Simulation summary

KLi₇(O₂)₄ in P3̄m1, trigonal by r²SCAN → bulk modulus 73 GPa
Ni3Sn-type Ti₃In by GGA-PBEsol → bulk modulus 118 GPa
KCdInSe₃ in Cc, monoclinic by r²SCAN+rVV10 → bulk modulus 28 GPa
NaLu₃Si₂O₉ in P2₁/c, monoclinic by r²SCAN → bulk modulus 126 GPa
Ti₃C₂O₂ in R3̄m, rhombohedral by r²SCAN → bulk modulus 97 GPa
Mg4Ti2O3N3 in P-3m1 by r²SCAN → bulk modulus 201 GPa
CoAl5(BO3)6 in P-1 by r²SCAN → bulk modulus 229 GPa
MoSi2-type FeAl₂ in I4/mmm, tetragonal by r²SCAN → bulk modulus 126 GPa
Hf₂CoRhSb₂ in I4̄2d, tetragonal by r²SCAN → bulk modulus 153 GPa
Ti₂V₂O₉ in C2/c, monoclinic by r²SCAN+U → bulk modulus 159 GPa
L21 Fe₂TiSn by r²SCAN+rVV10 → bulk modulus 136 GPa
TaWC in P31m, trigonal by r²SCAN → bulk modulus 319 GPa
ThNiZn₁₂ in Fm3̄c, cubic by DFT-LDA → bulk modulus 124 GPa
Zr₂Co₂SnTe in Pmc2₁, orthorhombic by r²SCAN+rVV10 → bulk modulus 127 GPa
As₃N in R3̄m, rhombohedral by r²SCAN+rVV10 → bulk modulus 41 GPa
alpha-GeTe in R3m by r²SCAN+rVV10 → bulk modulus 37 GPa [measured: bulk modulus = 35 GPa (synchrotron powder XRD in a diamond anvil cell)]
NiO₂ in P2/m, monoclinic by r²SCAN → bulk modulus 169 GPa
LaRh₃O₆ in Cmmm, orthorhombic by r²SCAN → bulk modulus 203 GPa
Y₃Zn₂Al₂Ge₄As in R3m, rhombohedral by r²SCAN → bulk modulus 80 GPa
lepidocrocite (FeO(OH)) in Cmc2₁, orthorhombic by r²SCAN+U+rVV10 → bulk modulus 101 GPa [measured: FeO(OH) (phase not stated): bulk modulus = 111 GPa]
antiperovskite Rb₃AuO by r²SCAN → bulk modulus 18 GPa
Re₃CoIr in Cmcm, orthorhombic by r²SCAN → bulk modulus 349 GPa
ScHfC2 in R-3m by GGA-PBEsol → bulk modulus 200 GPa
FeOF in Pmn2₁, orthorhombic by r²SCAN → bulk modulus 150 GPa